| Formula | Symmetry | Case | Theory | Volume [Å³/atom] | expt. |
|---|---|---|---|---|---|
| orthorhombic LaIrO3 | Pnma, No. 62 | - | HSE06 | 12.6 | - |
| cubic NaTaO3 | Pm-3m, No. 221 | - | r2SCAN | 12.3 | volume 12.15 Å³/atom (diffraction) |
| orthorhombic ZnInAlO4 | Cmcm, No. 63 | - | HSE06 | 11.5 | - |
| monoclinic Cs2BeI4 | C2/m, No. 12 | - | r2SCAN+rVV10 | 43.6 | - |
| orthorhombic RbHfAsSe | Pmmn, No. 59 | - | r2SCAN | 31.9 | - |
| BiSbP6 | P213 | - | r2SCAN | 35.0 | - |
| orthorhombic Gd7AlTaV7O32 | Fmm2, No. 42 | - | HSE06 | 13.3 | - |
| monoclinic NaSr4GaAs2Te3 | P2/m, No. 10 | - | r2SCAN+rVV10 | 31.9 | - |
| W3MoS14 | P3m1 | - | r2SCAN+rVV10 | 19.9 | - |
| AgInSn2Se2S4 | I41/amd | - | r2SCAN | 24.7 | - |
| 1T-HfTe2 | P-3m1 | no spin | r2SCAN+rVV10 | 30.9 | - |
| orthorhombic Sr9Bi2Te6 | Cmc2_1, No. 36 | - | r2SCAN+rVV10 | 38.7 | - |
| orthorhombic Ni5GeSb | Cmcm, No. 63 | - | r2SCAN | 13.8 | - |
| tetragonal Cu4GeS2F4 | P4/mnc, No. 128 | - | r2SCAN+rVV10 | 17.6 | - |
| rhombohedral CuGe3Se4 | R-3m, No. 166 | - | r2SCAN+rVV10 | 23.3 | - |
| monoclinic Fe2TiSi | Cm, No. 8 | - | r2SCAN | 12.6 | - |